Calculated properties

Task: estimate the DFT (LDA) result for an isolated sheet of V₂CO₂.
Answer: work function 5.74 eV

Q: What does MACE-MPA-0+D3(BJ) (machine-learned potential) give for a phosphorus dopant on a sulfur site (site 2 of 2) in 4H-tin disulfide (1 out of 16)?
A: The ΔE_sub is 1.90 eV.

When CdS (P63mc) is measured, the electron affinity is 4.5 eV (approximate value).
Q: What does DFT (PBE) give for the (110) surface of zinc-blende CdS (space group F-43m) (4.2 Å film)?
A: The E_vac − E_CBM is 3.92 eV.

Q: What does DFT (PBEsol) give for Sc₃AlInN₅ (scandium aluminum indium nitride) (space group Imm2, No. 44)?
A: The density is 5.276 g/cm³, the average nearest-neighbour interatomic distance is 2.161 Å, the unit-cell edge length a is 3.135 Å, the b is 4.468 Å, the c-axis length is 15.58 Å and the mean bond length at the In site for 6-fold coordination is 2.257 Å.

Q: What does DFT (PBEsol) give for the neutral scandium vacancy (site 1 of 2) in Sc₂YAlO₆ (scandium yttrium aluminum oxide) (space group Cm, No. 8) (30-atom supercell)?
A: The average outward breathing displacement of the defect's nearest neighbours is 0.240 Å and the maximum host-atom displacement is 0.469 Å.

When PdCoO2 (R-3m) is measured, the work function is 7.8 eV (single crystal, (0001) face, scanning tunnelling microscopy).
Q: What does DFT (LDA) give for a (112̄0) slab of PdCoO₂ delafossite (slab thickness = 8.4 Å)?
A: The work function is 4.96 eV.

Task: estimate the HSE03 result for an isolated sheet of BiSbTe₃.
Answer: E_vac − E_CBM 4.27 eV

Q: What does PET-OMat-S (machine-learned potential) give for a (001) slab of bismuth selenochloride (BiSeCl) (space group Pnma, No. 62) (slab thickness = 15.0 Å)?
A: The surface energy per unit area is 0.07 J/m^2.

Task: estimate the PW91 result for a (101̄1) slab of lonsdaleite germanium (H-terminated 10.7 Å slab).
Answer: E_vac − E_CBM 3.86 eV

Task: estimate the DFT (PBEsol) result for a (112̄0) slab of Ga₂AlBAs₄ (space group P3m1, No. 156) (slab thickness = 7.7 Å).
Answer: average nearest-neighbour interatomic distance 2.279 Å, film thickness (nucleus to nucleus) 6.592 Å and shortest interatomic contact 2.011 Å

Q: What does PET-OMAD-S (machine-learned potential) give for a (010) slab of TaNbW₂O₈ (tantalum niobium tungsten oxide) (space group Cmm2, No. 35) (slab thickness = 7.0 Å)?
A: The surface energy per unit area is 1.43 J/m^2.

Q: What does MACE-MPA-0 (machine-learned potential) give for CoPd3Ag5Sn3 (space group P3m1)?
A: The cell volume per atom is 17.7 Å³ per atom.

In the lab, TiO2 (rutile, P42/mnm) shows a mean surface energy of 2.2 J/m² (anhydrous surface).
Task: estimate the Buckingham (force field) result for a (001) slab of rutile titanium dioxide (space group P4₂/mnm, No. 136) (slab thickness = 8.9 Å).
Answer: surface energy per unit area 2.39 J/m^2

As measured, CdBi2O6 (P321) has a volume of 13.93 Å³/atom (diffraction).
Task: estimate the MACE-MPA-0 (machine-learned potential) result for CdBi₂O₆ (cadmium bismuth oxide) (space group Pmn2₁, No. 31).
Answer: cell volume per atom 14.9 Å³ per atom

Task: estimate the SevenNet-l3i5 (machine-learned potential) result for ordered Mg₀.₅Zn₀.₅O (space group P4/mmm, No. 123).
Answer: highest Gamma-point phonon wavenumber of the calculated cell 463.1 cm^-1 and energy of mixing ΔE_mix (reference states: MgO and ZnO, both in space group Fm3̄m) -4.323 meV per atom

Measurements on PtTe2 (1T, P-3m1) find a work function of 4.65 eV (single crystal, (001) face, ultraviolet photoelectron spectroscopy).
Q: What does DFT (PBEsol) give for the (11-20) surface of PtTe2 (space group P-3m1) (6.1 Å film)?
A: The work function is 5.02 eV.